Within hybrid DFT (HSE06), Hf2ZrCo3 [P4/mmm] is found to have a calculated bandgap energy of 0.00 eV. Within DFT (PBEsol), BiNi8CuSn2 [P3m1] is found to have a ΔHf of -0.03 eV/atom. FeCo2Rh [Pnma] was studied in hybrid DFT (HSE06) (remark: doubtful: it relaxed to a cell whose proportions differ from the given one's by over 8%), where its net magnetic moment μ equals 2.07 μ_B/atom. Within DFT (r2SCAN), potassium hexachlorotantalate(IV) (K2TaCl6) [Fm-3m] (+1% (110) biaxial strain, out-of-plane dimension fixed) is found to have a N(E) within ~0.2 eV of EF of 1.024 states/eV per atom, an E_strain of 0.425 meV atom⁻¹ and a mean in-plane stress (negative in compression) of 0.396 GPa. Pb2TiRuO6 [P4/mmm] was studied in PBEsol+DMFT, where its maximum PM-phase persistent d-shell moment equals 0.848 Bohr magnetons, its maximum instantaneous local moment of a d shell equals 1.712 Bohr magnetons and its m*/m_band equals 1.900. Within TM, HfNi4Cd [F-43m] is found to have a ΔHf of -0.36 eV/atom. Within PBEsol+DMFT, MgFe2Pd9 [P4/mmm] is found to have a calculated bandgap energy of 0.00 eV. MnPd5 [Amm2] (-0.75% strain applied along the [100] axis) was studied in DFT (PBEsol), where its unit cell dimension a equals 4.437 Å, its b equals 8.201 Å, its lattice parameter c equals 4.751 Å, its crystal density equals 11.28 g/cc, its average nearest-neighbour interatomic distance equals 2.719 Å and its minimum distance from Pd to its nearest neighbors equals 2.713 Å. Within MS-B86bl, B3 titanium carbide is found to have a ΔE relative to the B1 phase of 724.4 meV atom⁻¹. Within SOGGA, Hg4ZnSeTe4 [I-4m2] (-1% biaxial strain in the (001) plane) is found to have an E_strain of 0.901 meV atom⁻¹ and a mean in-plane stress (negative in compression) of -0.444 GPa. Within hybrid DFT (HSE06), BeAg2SiTe3S [P1] is found to have an absorption edge at α = 10 μm⁻¹ of 2.806 eV, a R at 589 nm of 24.78 %, an optical constant n at 589 nm of 2.983, an imaginary part of the refractive index at 589 nm of 0.003, an optical constant n at 193 nm of 2.082 and an imaginary part of the refractive index at 193 nm of 1.943. hcp Ru [P63/mmc] (-0.8% biaxial strain in the (0001) plane) was studied in EAM (force field), where its average volume per atom equals 13.5 Å^3/atom. In the lab, unstrained Ru (P63/mmc) shows a volume of 13.57 Å³/atom (diffraction).